First-principles data

PBEsol+D3(BJ) predicts that a (100) slab of InAl<sub>2</sub>Sb<sub>3</sub> [Imm2] (4.4 Å thin film) (remark: doubtful: it includes the strain energy of another functional's geometry) has a surface energy of 0.71 J/m2.
PBE gives a (11-20) slab of wurtzite ZnS [P6<sub>3</sub>mc] (3.8 Å thin film) a surface energy of 0.29 J/m2.
HSE06@PBE gives a (100) slab of BiSbSe<sub>3</sub> [Pnma] (5.8 Å thin film) an electron affinity of 4.28 eV.
r2SCAN predicts that the (010) surface of Sc2Nb2AuAg [Cm] (9.1 Å film) has a surface energy of 1.66 J/m2.
MACE-MPA-0 (machine-learned potential) gives ZrSiO<sub>4</sub> [Pmc2<sub>1</sub>] a volume of 17.9 Å³/atom. As measured, ZrSiO4 (I41/amd) has a volume of 10.90 Å³/atom (diffraction).
SCAN gives the (001) surface of GeSiO4 [P21/c] (9.4 Å film) an electron affinity of 4.40 eV.
PBEsol predicts that a Cd<sub>Bi</sub> center in a sheet of GeBi<sub>2</sub>Te<sub>4</sub> (biaxial ε<sub>∥</sub> = +1%, doping level 1 in 8) (remark: doubtful: the k-mesh, or the interpolation on it, may be too coarse) has a work function of 5.38 eV.
LDA predicts that SrCaSn<sub>2</sub>O<sub>6</sub> [Fm-3m] has an energy of formation of -2.49 eV/atom.
PBE+D3(BJ) gives a 2D form of CdI2-type SnSe<sub>2</sub> (4 monolayers) an ionization energy of 5.85 eV.
PET-MAD-S 1.6 (machine-learned potential) predicts that a (101) slab of Zn<sub>2</sub>GeS<sub>4</sub> [I-42m] (4.7 Å thin film) has a surface energy of 0.36 J/m2.
SevenNet-l3i5 (machine-learned potential) gives IrPtSi<sub>2</sub> [P2<sub>1</sub>/m] (remark: without LO-TO splitting) a top optical phonon of 399 cm-1.
PBE predicts that a (10-10) slab of epsilon-TaN [P-62m] (7.5 Å thin film) has a work function of 3.98 eV. Experimentally, TaN (phase not stated) has a work function of 4.3 eV (film, approximate, gate metal).
SevenNet-l3i5 (machine-learned potential) predicts that a Ga<sub>Mg</sub> center in MgVAs<sub>2</sub> [P6<sub>3</sub>/mmc] (1 out of 8) has a substitution energy of 0.71 eV.
PBEsol gives ZrSiC2 [P63mc] a hole mass (harmonic mean over directions) of 0.701 m_e.
LAK gives a Ga<sub>Al</sub> center in RuPtAl<sub>2</sub> [Fm-3m] (doped with 6.25% gallium) (remark: doubtful) a density of states within about 0.4 eV of the Fermi level of 0.300 states/eV per atom.
PET-OMat-S (machine-learned potential) predicts that a (100) slab of NiCu [C2/m] (4.0 Å thin film) has a surface energy of 1.75 J/m2.
PBE+D3(BJ) predicts that a Sn<sub>i</sub><sup>0</sup> center in TiSnS<sub>3</sub>Se [P3m1] (24-atom simulation cell) (remark: doubtful: the cells may differ in a second way, such as a distortion that only some of them made, so their differences needn't come from the stated change) has a largest shift of a host atom of 1.227 Å.
r2SCAN predicts that a (100) slab of TaNbN<sub>2</sub> [Imm2] (8.9 Å thin film) has a work function of 4.38 eV.
PBEsol gives the (001) surface of PbCrO4 [P21/c] (6.9 Å film) (remark: doubtful) an electron affinity of 5.36 eV.
PBEsol predicts that a P<sub>C</sub> center in Hf<sub>3</sub>CN<sub>2</sub> [P-3m1] (1 out of 4) has a substitution energy of 1.77 eV.
PBE gives Na<sub>2</sub>BiSbO<sub>4</sub> [C2] an energy of formation of -1.45 eV/atom.
PBEsol+D3(BJ) predicts that a 2D form of Sb<sub>2</sub>Se<sub>2</sub>S (remark: doubtful: it includes the strain energy of another functional's geometry) has an energy of mixing from Sb2S3 and Sb2Se3 as such sheets of -0.130 meV/atom.
PBE predicts that La2Pt3AuSn2Si2 [C2] has a density of states within about 0.4 eV of the Fermi level of 0.483 states/eV per atom.
r2SCAN+D3(BJ) predicts that Sb substituting for Se (next to 2 Ge and 1 Sn) in SnGeSe4 [P2/m] (1 in 16) has a density of states within about 0.4 eV of the Fermi level of 0.290 states/eV per atom.
PBEsol predicts that a Pb<sub>Sn</sub> center (10-fold site) in ZrTiSn<sub>2</sub> [Pmn2<sub>1</sub>] (1 out of 16) has a density of states within about 0.4 eV of the Fermi level of 0.542 states/eV per atom.
AM05 gives a Va<sub>B</sub><sup>0</sup> center (next to 1 N) in B<sub>2</sub>NP [R3m] (28-atom host supercell, chemical potentials taken from the elemental phases) (remark: doubtful: it includes the strain energy of another functional's geometry) a defect formation energy of 1.13 eV.
vdW-DF-cx predicts that a sheet of 2H-SnS2 [P-3m1] (1 layer) (remark: doubtful: it includes the strain energy of another functional's geometry) has an energy of formation of -0.47 eV/atom.
PW91 predicts that a neutral La vacancy (13-fold site) in La8Te [P-62m] (27-atom cell, Te-rich) (remark: doubtful: it includes the strain energy of another functional's geometry) has a defect formation energy of 0.85 eV.
PBEsol gives a Va<sub>S</sub><sup>0</sup> center (3-fold site) in a sheet of Cd<sub>2</sub>SbPS<sub>6</sub> (30-atom simulation cell) a height between the outermost atoms of 3.716 Å and a largest shift of a host atom of 0.425 Å.
r2SCAN predicts that a Pb<sub>Sn</sub> center in Hf<sub>2</sub>CSn MAX phase (doped with 25% lead) has a density of states within about 0.4 eV of the Fermi level of 0.341 states/eV per atom.
LDA predicts that NbMoW<sub>2</sub>S<sub>3</sub>Se<sub>5</sub> [Pm] has a density of states within about 0.4 eV of the Fermi level of 0.246 states/eV per atom and an energy of mixing from NbW3S3Se5 and NbMo3S3Se5 in the Pm structure of -1.232 meV/atom.
PBEsol gives Cd4SSeTe2 [#8] a shear modulus (Hill average) of 14.71 GPa, a Young's modulus (Hill average) of 39.98 GPa, a Poisson's ratio (Hill average) of 0.359, a longitudinal speed of sound in a polycrystal of 3.454 km/s, a transverse speed of sound in a polycrystal of 1.619 km/s and an elastic Debye temperature of 174.3 K.